Relaxed structures from a DFT study of β-Ga2O3 (C2/m) with Ce on 1.67% of the Ga sites (6.3×10²⁰ cm⁻³); periodic array of neutral dopants, site beside 6 O, at the undoped r2SCAN lattice

They can include metastable forms, forms that only their symmetry keeps from distorting, and reference structures, such as a clean host or a free molecule. Many lattices were held, and may come from another functional.

A doped cell (1 Ce, 59 Ga and 90 O atoms, net moment 0.8 μB), relaxed in r2SCAN on the undoped crystal's lattice:
150
Lattice="7.5168 7.5993 -5.6385 7.5168 -7.5993 -5.6385 -10.8679 0 -5.6456" pbc="T T T"
Ga 4.857 -0.004 -15.249
O 1.578 -0.003 -14.708
O 5.332 -0.01 -13.484
Ga 2.052 3.032 -12.954
Ga 2.055 -3.037 -12.938
Ga 2.055 -0.003 -12.938
O 3.06 -1.52 -12.675
O 9.201 -0.01 -12.664
O 3.05 1.514 -12.665
Ga -1.136 -3.032 -12.326
Ga 4.959 -1.52 -12.323
Ga -1.136 -0.008 -12.326
Ga 11.108 -0.003 -12.336
Ga 4.958 1.51 -12.333
Ga -1.12 3.009 -12.304
O 0.74 -3.035 -11.622
O 6.865 -1.52 -11.639
O 0.74 -0.005 -11.622
O 12.983 -0.002 -11.593
O 6.872 1.479 -11.64
O 0.745 3.026 -11.616
O -1.308 -4.55 -10.92
O 4.801 -3.029 -10.94
O -1.311 -1.52 -10.93
O 10.94 -1.52 -10.945
O 4.801 -0.011 -10.94
O -1.308 1.511 -10.92
O 10.939 1.516 -10.922
O 4.792 3.006 -10.938
O -1.339 4.575 -10.931
Ga 6.708 -3.007 -10.252
Ga 6.708 -0.033 -10.252
Ga 6.708 2.932 -10.251
Ga 0.574 -4.555 -10.221
Ga 0.572 -1.52 -10.23
Ga 12.81 -1.52 -10.208
Ga 0.574 1.515 -10.221
Ga 12.808 1.521 -10.218
Ga 0.548 4.554 -10.235
O -3.65 6.079 -9.965
O -3.666 -6.09 -9.902
O 2.476 -4.553 -9.895
O -3.632 -3.037 -9.91
O 8.62 -3.03 -9.908
O 2.476 -1.52 -9.901
O -3.632 -0.002 -9.91
O 8.62 -0.01 -9.908
O 2.476 1.513 -9.895
O -3.666 3.05 -9.902
O 8.638 3.057 -9.871
O 2.445 4.528 -9.896
Ga 3.482 -6.071 -9.615
Ga -2.656 -4.574 -9.634
Ga 3.479 -3.036 -9.624
Ga -2.629 -1.52 -9.614
Ga 9.625 -1.52 -9.615
Ga 3.479 -0.003 -9.624
Ga -2.656 1.535 -9.634
Ga 9.612 1.509 -9.61
Ga 3.482 3.031 -9.615
Ga -2.66 4.563 -9.61
Ga 3.372 6.079 -9.636
O 0.182 -6.077 -9.072
O -5.942 -4.547 -9.092
O 6.351 -4.483 -9.08
O 0.202 -3.037 -9.076
O -5.932 -1.52 -9.105
O 6.333 -1.52 -9.081
O 0.202 -0.003 -9.076
O 6.351 1.443 -9.08
O -5.942 1.507 -9.092
O 0.182 3.037 -9.072
O -5.938 4.563 -9.07
O 0.2 6.079 -9.08
O 6.219 4.222 -8.903
O -2.212 -4.583 -7.861
O 3.947 -3.033 -7.852
O 3.947 -0.007 -7.852
O -2.212 1.543 -7.861
O 3.982 6.079 -7.885
O 3.913 -6.075 -7.835
O 10.108 -4.546 -7.84
O -2.159 -1.52 -7.839
O 10.106 -1.52 -7.843
O 10.108 1.507 -7.84
O 3.913 3.035 -7.835
O 10.139 4.532 -7.784
O -2.185 4.57 -7.846
Ga 0.694 -6.085 -7.31
Ga 6.831 -4.542 -7.315
Ga 0.684 -3.062 -7.312
Ga -5.46 -1.52 -7.322
Ga 6.827 -1.52 -7.317
Ga 0.684 0.022 -7.312
Ga -5.464 1.527 -7.315
Ga 6.831 1.502 -7.315
Ga 0.694 3.045 -7.31
Ga 0.677 6.079 -7.309
Ga 6.824 4.474 -7.191
O 7.775 6.079 -7.197
O -4.471 -3.049 -7.053
O -4.471 0.009 -7.053
O 7.858 -6.03 -6.956
O 1.69 -4.569 -7.01
O 7.831 -3.029 -7.015
O 1.647 -1.52 -6.979
O 7.831 -0.011 -7.015
O 1.69 1.529 -7.01
O -4.467 3.045 -7.026
O 7.858 2.99 -6.956
O 1.685 4.57 -7.025
Ga 3.604 -4.562 -6.695
Ga -2.568 -3.062 -6.712
Ga -8.664 -1.52 -6.694
Ga 3.587 -1.52 -6.698
Ga -2.568 0.022 -6.712
Ga 3.604 1.522 -6.695
Ga -8.637 1.551 -6.665
Ga -2.559 3.05 -6.695
Ga 3.591 4.563 -6.698
O 5.504 -4.578 -6.007
O -0.675 -3.199 -6.049
O -6.774 -1.52 -5.986
O 5.499 -1.52 -6.01
O -0.675 0.159 -6.049
O -6.772 1.534 -5.978
O 5.504 1.538 -6.007
O -0.645 3.081 -6.002
O 5.466 4.561 -5.955
O -2.877 -1.52 -5.368
O 3.485 -3.072 -5.325
O -8.856 -0.015 -5.292
O 3.485 0.032 -5.325
O -2.725 1.554 -5.299
O 3.422 3.043 -5.284
Ga 5.351 -3.039 -4.623
Ga -6.969 0.006 -4.597
Ga 5.351 -0.001 -4.623
Ga -0.809 1.627 -4.612
Ga 5.291 3.039 -4.58
Ce -0.765 -1.52 -4.355
O -5.072 0.031 -4.257
O 1.436 -1.52 -4.215
O 1.121 1.503 -4.232
Ga 2.095 3.051 -3.971
Ga 2.271 -3.11 -3.934
Ga 2.271 0.071 -3.934
O -1.298 0.337 -3.265
O 2.623 0.028 -2.146
Ga -0.693 0.086 -1.552
